Computed values

revTPSS gives 3C-SiC in F-43m (-3.6% biaxial strain in the (001) plane, other dimensions held) a harmonic average of the effective mass of holes over crystal directions of 0.536 m_0, an E_strained − E_unstrained of 47.76 meV per atom and a mean in-plane stress (negative in compression) of -21.98 GPa. Measurements on unstrained SiC (3C, F-43m) find a hole mass of 0.45 m_e.
PBEsol predicts that GeC in R-3m (+3% uniaxial strain along [1-100]) has a harmonic average of the effective mass of holes over crystal directions of 0.294 m_0, an E_strained − E_unstrained of 11.40 meV per atom and a uniaxial normal stress (compression negative) of 10.28 GPa.
RPBE gives stishovite (SiO2) a harmonic average of the effective mass of holes over crystal directions of 1.293 m_0.
PBE gives TiSiC2 in P-4m2 (-2% biaxial strain in the (110) plane) a harmonic average of the effective mass of holes over crystal directions of 1.165 m_0.
PBEsol gives B2PSb in R3m (-3% uniaxial strain along [0001]) a harmonic average of the effective mass of holes over crystal directions of 0.252 m_0, a shear modulus (VRH average) of 111.8 GPa, a VRH Young's modulus of 265.2 GPa, an elastic stiffness coefficient c11 of 284.8 GPa and an elastic stiffness coefficient c12 of 60.42 GPa.
PBEsol predicts that ScGaN2 in R-3m has a harmonic average of the effective mass of holes over crystal directions of 0.638 m_0.
r²SCAN predicts that Be2CaP2 in P-3m1 has a harmonic average of the effective mass of holes over crystal directions of 0.280 m_0.
LDA gives zinc-blende AlAs in F-43m (-3% uniaxial strain along [111], other dimensions held) a harmonic average of the effective mass of holes over crystal directions of 0.253 m_0, an E_strained − E_unstrained of 9.570 meV per atom and a uniaxial normal stress (compression negative) of -4.641 GPa.
GLLB-SC predicts that CdPbS2 in P-4m2 (on the lattice of CdHgS2) has a harmonic average of the effective mass of holes over crystal directions of 0.682 m_0.
LDA gives cubic BAs in F-43m (at 6 GPa) a harmonic average of the effective mass of holes over crystal directions of 0.240 m_0.
PBEsol predicts that AlBN2 in Cm has a harmonic average of the effective mass of holes over crystal directions of 0.837 m_0, a shear modulus (VRH average) of 165.6 GPa, a VRH Young's modulus of 410.6 GPa, a maximum zone-centre phonon frequency ω_max of the modelled cell of 991.5 cm-1, an AlN–BN mixing energy (P63mc endmembers as reference) of 333.0 meV per atom and a Poisson's ratio (Hill) of 0.240.
LDA predicts that AlCaSiH in P3m1 (on the lattice of SrAlSiH) (remark: doubtful: the gap is so narrow that the bands may be inverted) has a harmonic average of the effective mass of holes over crystal directions of 0.308 m_0.
PBEsol predicts that Cu4IBr3 in P-43m has a harmonic average of the effective mass of holes over crystal directions of 0.390 m_0, a shear modulus (VRH average) of 13.82 GPa, a VRH Young's modulus of 38.13 GPa, a maximum zone-centre phonon frequency ω_max of the modelled cell of 167.7 cm-1, a CuBr–CuI mixing energy (F-43m endmembers as reference) of 5.244 meV per atom and a Poisson's ratio (Hill) of 0.379.
PBE predicts that zincblende CdS (at 2 GPa) has a harmonic average of the effective mass of holes over crystal directions of 0.295 m_0. As measured, CdS (wurtzite, P63mc) at ambient pressure has a hole mass of 0.8 m_e.
PBEsol+D3(BJ) predicts that HgZnS2 in P3m1 has a harmonic average of the effective mass of holes over crystal directions of 0.164 m_0.
PBEsol predicts that BiRbS2 in R-3m (remark: doubtful) has a harmonic average of the effective mass of holes over crystal directions of 0.805 m_0.
GLLB-SC gives CuScS2 in P3m1 a harmonic average of the effective mass of holes over crystal directions of 0.556 m_0.
PBEsol gives GaAlScN3 in P3m1 a harmonic average of the effective mass of holes over crystal directions of 0.678 m_0, a shear modulus (VRH average) of 142.6 GPa, a VRH Young's modulus of 354.8 GPa, an elastic stiffness coefficient c11 of 469.2 GPa and an elastic stiffness coefficient c12 of 131.7 GPa.
PBEsol gives ZnCdS2 in P-4m2 (at 2 GPa) a harmonic average of the effective mass of holes over crystal directions of 0.321 m_0.
PBEsol predicts that BN in F-43m (+2% biaxial strain in the (001) plane, other dimensions held) has a harmonic average of the effective mass of holes over crystal directions of 0.516 m_0, an E_strained − E_unstrained of 13.59 meV per atom and a mean in-plane stress (negative in compression) of 17.97 GPa.
PBEsol predicts that TiSi2C3 in I-4m2 has a harmonic average of the effective mass of holes over crystal directions of 0.712 m_0, a shear modulus (VRH average) of 81.12 GPa, a VRH Young's modulus of 214.4 GPa, an elastic stiffness coefficient c11 of 405.1 GPa and an elastic stiffness coefficient c12 of 51.88 GPa.
rSCAN gives Al3InP4 in R3m (on the lattice of InAl3As4) a harmonic average of the effective mass of holes over crystal directions of 0.327 m_0.
PBEsol predicts that GaYScN3 in P3m1 (on the lattice of ScInGaN3) has a harmonic average of the effective mass of holes over crystal directions of 0.603 m_0.
PBEsol gives ZnTe in F-43m (-1.5% biaxial strain in the (110) plane) a harmonic average of the effective mass of holes over crystal directions of 0.197 m_0, a shear modulus (VRH average) of 24.21 GPa, a VRH Young's modulus of 63.50 GPa, an E_strained − E_unstrained of 4.809 meV per atom and a Poisson's ratio (Hill) of 0.311. When unstrained ZnTe (F-43m) is measured, the shear modulus is 23.5 GPa, the Young's modulus is 60 GPa (polycrystal, 298 K) and the Poisson's ratio is 0.3 (isotropic average of measured elastic constants). When unstrained ZnTe (zincblende, F-43m) is measured, the hole mass is 0.65 m_e.
PBEsol gives antifluorite Na2Se (at 0.5 GPa) (remark: doubtful) a harmonic average of the effective mass of holes over crystal directions of 0.730 m_0.
PBE gives AlScN2 in P4/mmm (+3.6% uniaxial strain along [110], other dimensions held) a harmonic average of the effective mass of holes over crystal directions of 0.303 m_0, an E_strained − E_unstrained of 13.47 meV per atom and a uniaxial normal stress (compression negative) of 11.26 GPa.
PBEsol predicts that ZrO2 in P42/nmc (+1% uniaxial strain along [110]) (remark: doubtful) has a harmonic average of the effective mass of holes over crystal directions of 1.444 m_0.
PBEsol gives MgCN2 in R-3m (+1.2% biaxial strain in the (0001) plane) a harmonic average of the effective mass of holes over crystal directions of 1.195 m_0, a shear modulus (VRH average) of 26.66 GPa, a VRH Young's modulus of 73.14 GPa, an elastic stiffness coefficient c11 of 136.2 GPa and an elastic stiffness coefficient c12 of 40.35 GPa.
PBE predicts that T2-Al2MgC2 in P-3m1 (at 4 GPa) has a harmonic average of the effective mass of holes over crystal directions of 0.611 m_0.
LDA gives calcite-type AlBO3 in R-3c a harmonic average of the effective mass of holes over crystal directions of 1.267 m_0.
PBEsol gives ZnMgO2 in R3m (remark: doubtful) a harmonic average of the effective mass of holes over crystal directions of 0.702 m_0.
PBE+D3 gives MgCdTe2 in R3m a harmonic average of the effective mass of holes over crystal directions of 0.261 m_0.